First-principles data

Q: What does PBEsol give for YVO4 [P4/nbm] (remark: without LO-TO splitting)?
A: The top optical phonon is 801 cm-1.
In experiments on YVO4 (I41/amd), the highest zone-centre phonon is 891.1 cm⁻¹ (Raman).

Task: estimate the r2SCAN+rVV10 result for tetragonal HfRuNiSi2 [I-4m2].
Answer: volume 14 Å³/atom

Task: estimate the TM result for InAlSe2Te [Cm] (+1.6% biaxial strain in the (001) plane, other dimensions held).
Answer: density of states within about 0.2 eV of the Fermi level 0.049 states/eV per atom

Task: estimate the PBEsol result for triclinic Bi2In2S3O3 [P1].
Answer: volume 20 Å³/atom